Compound  Symmetry  Case  Functional  Remark  Result  experimental value
BaHf12P15(0001) surface  P-62m  -  r2SCAN  -  work function 2.4 eV  -
Bi2Gd4O9  I4/m  -  r2SCAN  the magnetic order is undecided  largest atomic moment 6.87 μB; magnetisation 0.00 T; lead of parallel spins over the best other order -2 meV per magnetic atom  -
As2CoMn(01-12) surface  P-3m1  -  r2SCAN  -  work function 4.8 eV  -
Zn6Ga10Ge9N26  P3  -  r2SCAN  -  density 5.96 g/cm³; energy above competing phases 26 meV/atom; cohesive energy 4.27 eV/atom  -
PdSr4  Cmmm  -  r2SCAN+rVV10  -  density 3.34 g/cm³; energy above competing phases 9 meV/atom; cohesive energy 2.71 eV/atom; states at Fermi level 0.54 per eV per atom  -
BaGa2Te4  I422  -  r2SCAN+rVV10  -  net magnetic moment 0.0 μB/atom  -
Ca3LiO6Ru  R-3c  -  r2SCAN  -  volume 12 Å³/atom  -
AgBiS2  Fd-3m  -  a fit to the RPA's screening (on r2SCAN's bands)  -  inverse range of the screening 1.28 Å⁻¹  -
GeO8Ti3  P4122  -  an optimally tuned hybrid (PBE-based)  -  tuned share of exact exchange at short range 24.9 %; spread of the Wannier function that it's tuned on 0.95 Å²  -
Ge2NdNi2(1 0 3) surface  I4/mmm  no spin  r2SCAN  -  work function 4.0 eV  -
Mg5O15Ta4  P1  -  r2SCAN  -  net magnetic moment 0.0 μB/atom  -
AlPaS4  I41/amd  -  r2SCAN  -  net magnetic moment 0.0 μB/atom  -
BiTa11W5  P4/nmm  -  r2SCAN+rVV10  -  density 17.02 g/cm³; energy above competing phases 27 meV/atom; cohesive energy 8.06 eV/atom; states at Fermi level 0.89 per eV per atom  -
Co2MnSi2  P-3m1  -  r2SCAN  -  theoretical band gap 0.0 eV  -
Ag2BaGeS4  I-42m  -  r2SCAN+rVV10  -  volume 23 Å³/atom  volume = 23.36 Å³/atom (diffraction)
Ag2PdTi  P2/m  -  r2SCAN  the magnetic order is undecided  net magnetic moment 0.0 μB/atom  -
LaO6RaTi2(1 0 0) surface  Pm-3m  -  r2SCAN+rVV10  -  surface energy 1.3 J/m2  -
Ag3Ge5As4P2  I-42m  (101) surface  r2SCAN  may be polar  surface energy 0.9 J/m2  -
AlC2Hf3  P-3m1  -  r2SCAN  -  volume 15 Å³/atom  -
ScGaS3  Pnma  -  r2SCAN+rVV10  -  bulk modulus 40 GPa  -
KNaBaCu4O8  Pmmn  -  r2SCAN  -  net magnetic moment 0.0 μB/atom  -
B2BeO4  Cc  -  r2SCAN  -  bulk modulus 250 GPa  -
defect chalcopyrite Al2HgS4(1 0 0) surface  -  -  r2SCAN  -  ionization energy 6.7 eV  -
AlNbNi6(1 1 3) surface  P4/mmm  no spin  r2SCAN  -  surface energy 2.5 J/m2  -